hexagonal HfAu5 in P-62m / r²SCAN / N(E) within ~0.2 eV of EF: 0.519 states/eV per atom / direction-averaged ωp: 5.245 eV / unscreened plasma energy in the basal plane: 4.899 eV / c-axis Drude plasma frequency: 5.877 eV / directionally averaged resistivity–mean free path product: 12.06 10⁻¹⁶ Ω m² / in-plane ρ0 × λ (⊥ c): 14.51 10⁻¹⁶ Ω m²
orthorhombic PdO2F in C2221 / vdW-DF-C09 / N(E) within ~0.2 eV of EF: 0.461 states/eV per atom
tetragonal Zr2Ag3 in P4/nmm, (100) biaxial strain, ε = +2% / LDA / N(E) within ~0.2 eV of EF: 0.606 states/eV per atom
hexagonal ScPtSn in P63mc / r²SCAN (remark: doubtful) / N(E) within ~0.2 eV of EF: 0.645 states/eV per atom
hexagonal ordered Ta2Ge0.5Si0.5N in P-6m2 / PBEsol / N(E) within ~0.2 eV of EF: 0.421 states/eV per atom / arithmetic mean of the Voigt and Reuss shear moduli: 82.86 GPa / Young's modulus (Voigt–Reuss–Hill average): 222.7 GPa / C11: 288.5 GPa / C12: 203.3 GPa / C13: 204.5 GPa
tetragonal TaNbZnNi in P4mm / AM05 / N(E) within ~0.2 eV of EF: 0.844 states/eV per atom / average Fermi velocity: 3.367 10⁵ m/s
cubic YIn in Pm-3m, constrained to the YAg lattice / BLYP / N(E) within ~0.2 eV of EF: 0.488 states/eV per atom / average Fermi velocity: 3.914 10⁵ m/s / direction-averaged ωp: 3.435 eV / directionally averaged resistivity–mean free path product: 25.67 10⁻¹⁶ Ω m²
cubic TaTiW2 in Fm-3m / HISS / N(E) within ~0.2 eV of EF: 0.952 states/eV per atom / average Fermi velocity: 6.336 10⁵ m/s
tetragonal Pd4CuGaAs in P4/mmm / LDA (remark: doubtful) / N(E) within ~0.2 eV of EF: 0.492 states/eV per atom
trigonal ordered Zr0.5Ti1.5BS in P3m1 / optB88-vdW / N(E) within ~0.2 eV of EF: 0.529 states/eV per atom
TaVTi4Ga2 in I4/mmm / HSE06 / N(E) within ~0.2 eV of EF: 0.528 states/eV per atom / spin polarization near the Fermi level: -40.70 % / largest atomic spin magnetic moment: 2.554 μ_B
orthorhombic FeMn3B2 in Fmm2 / AM05 / N(E) within ~0.2 eV of EF: 1.018 states/eV per atom
PdCuAl2 in P4/mmm, on the lattice of PdCuZn2 / WC / N(E) within ~0.2 eV of EF: 0.226 states/eV per atom / average Fermi velocity: 11.00 10⁵ m/s
tetragonal Ti3Al5 in P4/mmm / PBEsol / N(E) within ~0.2 eV of EF: 0.646 states/eV per atom
A15 Ta / r²SCAN / N(E) within ~0.2 eV of EF: 0.753 states/eV per atom
monoclinic InGa3NAs3 in Pm / HSE06 / N(E) within ~0.2 eV of EF: 0.015 states/eV per atom / arithmetic mean of the Voigt and Reuss shear moduli: 45.99 GPa / Young's modulus (Voigt–Reuss–Hill average): 115.8 GPa / isotropic Poisson ratio (VRH): 0.259 / Vickers hardness HV from an empirical formula: 6.945 GPa / vL (polycrystal): 5.005 km/s
L21 Co2FeAl / HSE06 / N(E) within ~0.2 eV of EF: 0.393 states/eV per atom / spin polarization near the Fermi level: -28.87 % / largest atomic spin magnetic moment: 3.173 μ_B; vs experimental value: CoFe0.5Al0.5 (Pm-3m): ordered moment = 2.68 μB (film, 10 nm, for Fe, 300 K, XMCD sum rules)
hexagonal BaAu2Cu3 in P6/mmm / SG4 / N(E) within ~0.2 eV of EF: 0.410 states/eV per atom
orthorhombic TaW4Ti in Cmm2 / r²SCAN / N(E) within ~0.2 eV of EF: 0.827 states/eV per atom / direction-averaged ωp: 5.507 eV / directionally averaged resistivity–mean free path product: 8.832 10⁻¹⁶ Ω m²
cubic ZrSi in Pm-3m / PBEsol / N(E) within ~0.2 eV of EF: 1.385 states/eV per atom / average Fermi velocity: 3.202 10⁵ m/s / E − E(Cmcm): 597.2 meV per atom
monoclinic ordered Ca0.5Sr0.5SbAs in Pm / HSE06 / N(E) within ~0.2 eV of EF: 0.254 states/eV per atom
tetragonal LaCr2Si2C in P4/mmm, +0.5% [001] uniaxial strain / r2SCAN+rVV10 / N(E) within ~0.2 eV of EF: 0.566 states/eV per atom / E_strained − E_unstrained: 0.296 meV per atom / longitudinal stress in uniaxial tension (+) or compression (−): 1.285 GPa
V2MoS5Te in P3m1 / SOGGA / N(E) within ~0.2 eV of EF: 0.466 states/eV per atom / spin polarization near the Fermi level: -38.45 % / largest atomic spin magnetic moment: 0.690 μ_B
trigonal In2Ga2NSb3 in P3m1 / PBEsol / N(E) within ~0.2 eV of EF: 0.196 states/eV per atom / arithmetic mean of the Voigt and Reuss shear moduli: 23.61 GPa / Young's modulus (Voigt–Reuss–Hill average): 61.93 GPa / C11: 83.58 GPa / C12: 40.51 GPa / C13: 33.56 GPa
Cd3IrAu2 in P4/mmm / BEEF-vdW / N(E) within ~0.2 eV of EF: 0.445 states/eV per atom
cubic Cu3Cd in Pm-3m, constrained to the Au3Cd lattice / HSE06 / N(E) within ~0.2 eV of EF: 0.309 states/eV per atom
tetragonal RuCo2Ga3 in P4/mmm / r²SCAN / N(E) within ~0.2 eV of EF: 0.420 states/eV per atom / arithmetic mean of the Voigt and Reuss shear moduli: 101.5 GPa / Young's modulus (Voigt–Reuss–Hill average): 261.7 GPa / C11: 308.4 GPa / C12: 152.3 GPa / C13: 154.4 GPa
cubic Li3Sn in Fm-3m, 3 GPa / r2SCAN+D3(BJ) / N(E) within ~0.2 eV of EF: 0.280 states/eV per atom / average Fermi velocity: 9.049 10⁵ m/s
monoclinic WV3Si3Ge in Pm / BEEF-vdW / N(E) within ~0.2 eV of EF: 0.633 states/eV per atom
rhombohedral Hf2W3Pt in R-3m / WC / N(E) within ~0.2 eV of EF: 0.856 states/eV per atom
Co2Si in Fm-3m / LDA / N(E) within ~0.2 eV of EF: 1.607 states/eV per atom / average Fermi velocity: 2.814 10⁵ m/s / largest atomic spin magnetic moment: 0.000 μ_B / spin polarization near the Fermi level: -23.83 %
trigonal Nb3Ta2Mo4 in P-3m1 / SCAN (remark: doubtful) / N(E) within ~0.2 eV of EF: 0.650 states/eV per atom